Calculated properties

Ag [Fm-3m] by DFT (LDA) → a 4.001 Å; vs experiment: a = 4.086 Å (fcc)
Mn5Si3O12 [Ia-3d] by HSEsol → modulus of elasticity in shear (isotropic) 63.7 GPa, isotropic Young's modulus 169 GPa, ν (polycrystalline) 0.325
perovskite GdMnO3 by rVV10 → v_L 5.68 km/s, transverse elastic wave velocity 3.05 km/s, Debye temperature T_D 441 K; vs experiment: Debye temperature 474 K (calorimetric, approximate, from low-temperature specific heat)
FeOCl [Pmmn] by r2SCAN+rVV10 → volume 16.1 Å^3/atom; vs experiment: volume 16.47 Å³/atom (diffraction)
Tl2CdSnSe4 [I-42m] by AM05 → volume 27.9 Å^3/atom
1T-TiS2 by hybrid DFT (HSE06) → calculated energy band gap 0.75 eV; vs experiment: band gap 0.2 eV (approximate, degenerate semiconductor)
Ba2B6O9(OH)4 [P21] by rVV10 → calculated smallest direct gap 5.13 eV
Ga2Sn2S5 [Pna21], on the r2SCAN structure by HSE06 with spin-orbit coupling → calculated energy band gap 2.26 eV; vs experiment: Ga2Sn2S5 (orthorhombic): band gap 2.14 eV
monoclinic CuF2 [P21/c] by r2SCANh → calculated energy band gap 3.27 eV
1T-ZrS2 by r2SCAN-L → formation energy per atom -1.75 eV/atom; vs experiment: formation enthalpy -573 kJ/mol (powder, assessed value from the OECD NEA thermochemical review)
B2 RuAl [Pm-3m] by HSEsol → magnetic moment 0.09 Bohr magnetons per atom
sphalerite (ZnS) by revPBE+D3 → v_L 5.34 km/s, transverse elastic wave velocity 2.75 km/s, Debye temperature T_D 338 K; vs experiment: longitudinal speed of sound 5.31 km/s (sphalerite), transverse speed of sound 2.776 km/s (295 K, Voigt-Reuss-Hill average of measured elastic constants), Debye temperature 350 K (zinc blende, from elastic constants)